* cubic WO3, +2% biaxial strain in the (110) plane: PBE0@PBE calculated lowest direct band-gap energy E_dir 3.649 eV; vs experiment: unstrained WO3 (P21/c): smallest direct gap = 3.5 eV (direct optical gap, photoelectrochemical)
* monoclinic Ga2O3, +1.5% uniaxial strain along [100]: PET-OMat-S (machine-learned potential) volume 11.1 Å³ per atom; vs experiment: unstrained Ga2O3 (C2/m): volume = 10.44 Å³/atom (273 K, diffraction)
* HfAu2 [I4/mmm]: DFT-r2SCAN D(E) averaged from about 0.2 eV below to about 0.2 eV above EF 0.471 states/eV per atom, average electron speed at the Fermi level 3.372 10⁵ m/s
* NaSnS2 [R-3m]: DFT-PBEsol unit-cell parameter a 3.849 Å, cell parameter along the c axis 20.27 Å, calculated density 3.941 g/cm³, mean distance to the closest neighbouring atom 2.752 Å; vs experiment: a = 3.69 Å (trigonal structure)
* W2Mo [P-3m1], +1.5% biaxial strain in the (0001) plane: DFT-PBE (remark: without LO-TO splitting) ω_max(Γ) 213 cm⁻¹
* Al3As2Sb [P3m1], -3% biaxial strain in the (11-20) plane: PBE0@PBE calculated band gap 1.64 eV
* Sn2GePb [R3m]: PET-MAD-S 1.6 (machine-learned potential) shear modulus (VRH average) 18.12 GPa, VRH Young's modulus 47.51 GPa, C11 70.55 GPa, C12 29.90 GPa, C13 25.57 GPa, C33 74.34 GPa
* LaBiRu2O6 [R3]: BLYP calculated band gap 0.00 eV
* TiSiN2O [Cc], +2.4% biaxial strain in the (001) plane, other dimensions held: HSE06+D3(BJ) calculated band gap 3.57 eV
* Pb3C2Ge [P3m1]: PET-OMat-S (machine-learned potential) (remark: doubtful: it includes the strain energy of another functional's geometry) formation energy 1.15 eV/atom
* SiO2 [I4/mmm]: DFT-PBE formation energy -2.68 eV/atom; vs experiment: SiO2 (alpha quartz, P3121): formation enthalpy = -910.94 kJ/mol
* HfZr3S8 [I-42m]: SCAN calculated band gap 1.27 eV
* MoReS2Se2 [P3m1]: MACE-MPA-0 (machine-learned potential) (remark: doubtful: it includes the strain energy of another functional's geometry) formation energy -0.46 eV/atom
* Au3Ag5 [Pm]: EAM (force field) volume 17.0 Å³ per atom
* CrS2 [Fd-3m], started as Fd-3m: rev-vdW-DF2 formation energy -0.66 eV/atom
* VNbO4 [P-4m2]: DFT-PBE volume 10.3 Å³ per atom
* 3R-CaSi2 [R-3m]: DFT-PBE lowest optical phonon frequency at Γ (imaginary shown as negative) 165.3 cm⁻¹
* NbWSe4 [P-6m2], -4.5% uniaxial strain along [1-100]: r2SCAN+rVV10 mean transverse strain ε_trans 1.080 %
* LaScB2Se6 [R-3]: DFT-PBEsol volume 24.8 Å³ per atom
* BeCl2 [Ibam], on the lattice of BeBr2: PBEsol+D3(BJ)+SOC calculated lowest direct band-gap energy E_dir 6.367 eV
* RuNiAl2 [P4/mmm], +1.2% uniaxial strain along [001]: DFT-PBE DOS at EF 0.343 states/eV per atom, average electron speed at the Fermi level 5.422 10⁵ m/s, uniaxial stress (tension positive) 2.902 GPa
* BaBrI [F-43m], at 4 GPa: GW (G₀W₀@LDA) calculated lowest direct band-gap energy E_dir 5.723 eV; vs experiment: BaBrI (Pnma) at ambient pressure: optical gap = 5.35 eV (exciton peak in VUV luminescence excitation spectrum)
* CdHgZn2S4 [Cm]: DFT-PBEsol unit-cell parameter a 13.28 Å, b lattice parameter 3.950 Å, cell parameter along the c axis 6.830 Å, calculated density 5.383 g/cm³, mean distance to the closest neighbouring atom 2.373 Å, interaxial angle β in the conventional cell 99.91 degrees
* AgCd [Fd-3m]: DFT (LDA) calculated band gap 0.00 eV; vs experiment: AgCd (Pm-3m): band gap = 0 eV (metallic, no gap)